Calculated properties

formula & space group & case & functional & remark & result & measured \\
\hline
SnSeTe & - & nanosheet, on the lattice of MoSeTe & PBE & doubtful & electronic density of states near the Fermi level (within about 0.2 eV) 0.503 states/eV per atom & - \\
fcc Cu & - & - & rVV10 & - & electronic density of states near the Fermi level (within about 0.2 eV) 0.307 states/eV per atom; mean Fermi velocity ⟨v$_F$⟩ 10.90 10⁵ m/s; isotropic shear modulus μ (Hill approximation) 47.74 GPa; aggregate Young's modulus Y (VRH) 128.2 GPa; elastic constant C$_{11}$ 168.4 GPa; elastic constant C$_{12}$ 119.1 GPa & shear modulus = 48.3 GPa (293 K, 99.9% purity), Young's modulus = 125 GPa (annealed), C11 = 168.4 GPa (fcc), C12 = 121.4 GPa (single crystal, 300 K) \\
NiCu$_4$ & R-3m & +2.4% uniaxial strain along [0001], other dimensions held & PBEsol & - & electronic density of states near the Fermi level (within about 0.2 eV) 0.480 states/eV per atom; strain energy 4.644 meV/atom & - \\
CaCu5-type YCu$_5$ & - & - & WC & - & electronic density of states near the Fermi level (within about 0.2 eV) 0.561 states/eV per atom & - \\
Co$_2$Ni$_2$GeSi$_3$ & Pm & - & optB86b-vdW & - & electronic density of states near the Fermi level (within about 0.2 eV) 0.377 states/eV per atom & - \\
VW$_2$GeSi$_5$ & I4mm & - & PBEsol & - & electronic density of states near the Fermi level (within about 0.2 eV) 0.280 states/eV per atom & - \\
B2 RuAl & Pm-3m & - & PBEsol & - & electronic density of states near the Fermi level (within about 0.2 eV) 0.790 states/eV per atom; mean Fermi velocity ⟨v$_F$⟩ 5.598 10⁵ m/s; isotropic shear modulus μ (Hill approximation) 115.8 GPa; aggregate Young's modulus Y (VRH) 295.6 GPa; elastic constant C$_{11}$ 340.8 GPa; elastic constant C$_{12}$ 160.7 GPa & shear modulus = 106 GPa (polycrystal, experimental column of Table 8), Young's modulus = 267 GPa (B2) \\
Ag$_2$Cu$_3$InSn$_2$ & Pm & - & PBEsol & - & electronic density of states near the Fermi level (within about 0.2 eV) 0.303 states/eV per atom & - \\
antiperovskite Co$_3$SnC & - & -2.4% biaxial strain in the (001) plane & PBE & - & electronic density of states near the Fermi level (within about 0.2 eV) 0.794 states/eV per atom; spin polarisation of the electronic states near the Fermi level -12.63 %; largest single-site spin moment (m$_{max}$) 0.617 Bohr magnetons; strain energy 16.69 meV/atom; average in-plane stress (σ$_{xx}$ + σ$_{yy}$)/2 (tensile > 0) -10.17 GPa & - \\
La$_2$CdSn & Amm2 & - & PBE & - & electronic density of states near the Fermi level (within about 0.2 eV) 1.330 states/eV per atom; mean Fermi velocity ⟨v$_F$⟩ 1.830 10⁵ m/s & - \\
CaTiO$_2$Te & P3m1 & - & WC & - & electronic density of states near the Fermi level (within about 0.2 eV) 0.256 states/eV per atom & - \\
CoNiO$_4$ & R-3m & - & WC & - & electronic density of states near the Fermi level (within about 0.2 eV) 0.400 states/eV per atom; spin polarisation of the electronic states near the Fermi level -66.88 %; largest single-site spin moment (m$_{max}$) 0.741 Bohr magnetons & - \\
InGaNAs & R3m & -1% biaxial strain in the (11-20) plane & PBEsol & - & electronic density of states near the Fermi level (within about 0.2 eV) 0.316 states/eV per atom & - \\
Ti$_4$AlSiC$_2$ & Pm & at 10 GPa & PBE & - & electronic density of states near the Fermi level (within about 0.2 eV) 0.405 states/eV per atom & - \\
ScCu$_2$ & I4/mmm & -1.6% biaxial strain in the (001) plane & PBE & - & electronic density of states near the Fermi level (within about 0.2 eV) 0.407 states/eV per atom; mean Fermi velocity ⟨v$_F$⟩ 4.856 10⁵ m/s; strain energy 3.598 meV/atom; average in-plane stress (σ$_{xx}$ + σ$_{yy}$)/2 (tensile > 0) -2.398 GPa & - \\
HfTi$_2$N$_3$ & I4/mmm & - & PW91 & - & electronic density of states near the Fermi level (within about 0.2 eV) 0.377 states/eV per atom & - \\
WMoN$_3$F$_3$ & Cm & +2.4% biaxial strain in the (100) plane & PBEsol & - & electronic density of states near the Fermi level (within about 0.2 eV) 0.390 states/eV per atom; strain energy 12.45 meV/atom; average in-plane stress (σ$_{xx}$ + σ$_{yy}$)/2 (tensile > 0) 5.494 GPa & - \\
Y2BiO2 & I4/mmm & +1.5% biaxial strain in the (001) plane & r²SCAN & doubtful & electronic density of states near the Fermi level (within about 0.2 eV) 0.121 states/eV per atom & - \\
Nb$_2$FePt$_3$ & R-3m & - & r²SCAN & not the ground state & electronic density of states near the Fermi level (within about 0.2 eV) 0.728 states/eV per atom; spin polarisation of the electronic states near the Fermi level -5.58 %; largest single-site spin moment (m$_{max}$) 3.125 Bohr magnetons & - \\
δ-TiN & - & +3.6% biaxial strain in the (001) plane & SCAN & - & electronic density of states near the Fermi level (within about 0.2 eV) 0.443 states/eV per atom; mean Fermi velocity ⟨v$_F$⟩ 6.866 10⁵ m/s; strain energy 46.92 meV/atom; average in-plane stress (σ$_{xx}$ + σ$_{yy}$)/2 (tensile > 0) 18.89 GPa & - \\
Au$_2$Bi & P6$_3$/mmc & - & PBEsol & - & electronic density of states near the Fermi level (within about 0.2 eV) 0.362 states/eV per atom & - \\
Pt3PdGeSi3 & Pm & - & PBE & - & electronic density of states near the Fermi level (within about 0.2 eV) 0.233 states/eV per atom & - \\
PtIrGeSi & P4mm & - & PBE & - & electronic density of states near the Fermi level (within about 0.2 eV) 0.380 states/eV per atom; mean Fermi velocity ⟨v$_F$⟩ 5.263 10⁵ m/s & - \\
Nb$_2$TaRe & P2/m & on the lattice of Nb2VRe & r²SCAN & - & electronic density of states near the Fermi level (within about 0.2 eV) 0.576 states/eV per atom; mean Fermi velocity ⟨v$_F$⟩ 6.625 10⁵ m/s & - \\